Simulation summary

Calculations on BaSnCO (#156) (keeping the BaGeCO lattice) with PBEsol yield a calculated smallest direct gap of 1.010 eV. With r²SCAN, we obtain for dhcp aluminum (biaxially strained by +2% in the (0001) plane) an atomic volume of 16 Å^3/atom. Experimentally, unstrained Al (Fm-3m) has a volume of 16.60 Å³/atom (diffraction). With HSE06@PBE, we obtain for SnWO5 (#9) (under uniaxial strain of -3% in the [010] direction, other dimensions fixed) a calculated energy gap of 3.4 eV. Calculations on Ir2Ni (#164) with LDA yield an atomic volume of 13 Å^3/atom. With PBE, we obtain for S (P3121) a C33 of 95.60 GPa, a C44 of 1.18 GPa and a polycrystalline Poisson's ratio ν (Hill average) of 0.257. Experimentally, S (amorphous, glassy) has a Poisson's ratio of 0.379 (273 K). With PBEsol, we obtain for KMgYN2 (#115) (at 1 GPa) an a-axis length of 4.088 Å, a c lattice constant of 6.191 Å, a crystal density of 2.894 g/cm^3, a mean NN distance of 2.384 Å, a min. Mg–1NN distance of 2.227 Å and a longest Mg–X distance (X = first-shell neighbor) of 2.227 Å. Calculations on NbW2ReS8 (#25) (biaxially strained by -0.8% in the (010) plane) with GFN1-xTB (tight binding) (remark: doubtful: it relaxed to a cell whose proportions differ from the given one's by over 8%) yield an atomic volume of 16 Å^3/atom. With BLYP, we obtain for MnAl3 (Pm-3m) (remark: without LO-TO splitting) a maximum zone-center phonon frequency (no LO-TO splitting) of 338 cm-1. With r²SCAN, we obtain for PdNiAuAg (Cm) an electronic density of states near the Fermi level (within about 0.2 eV) of 0.712 states/eV per atom, an average Fermi velocity of 3.763 10⁵ m/s, a spin polarisation near the Fermi level of -57.74 % and a largest atomic spin magnetic moment of 0.866 μB. Calculations on SrY2Ta2O9 (#139) (at 4 GPa) with r²SCAN yield an atomic volume of 13 Å^3/atom. With PBEsol, we obtain for Ti3PdSi4 (#6) (biaxially strained by +2% in the (001) plane) an electronic density of states near the Fermi level (within about 0.2 eV) of 0.680 states/eV per atom, a strain energy of 6.423 meV per atom and an avg. in-plane stress (+ = tension) of 3.748 GPa. Calculations on YCu2Ge2 (#139) with SCAN yield an electronic density of states near the Fermi level (within about 0.2 eV) of 0.208 states/eV per atom.